Simulation summary

Compound	Symmetry	System	Theory	Remark	Result	lab value
Pb2GeSi7	Imm2	-	PET-OMat-S (machine-learned potential)	-	incompressibility 62 GPa	-
CdAt2	I-42d	-	PBEsol	-	mean atomic volume 43 Å3/atom	-
PdTe	R3m	-	PBEsol	-	mean atomic volume 22 Å3/atom	PdTe (P63/mmc): volume 21.17 Å³/atom (diffraction)
MoMg3P4	Pmn21	+0.5% axial strain in the [100] direction	PBEsol	without LO-TO splitting	maximum zone-center phonon frequency (no LO-TO splitting) 423 1/cm	-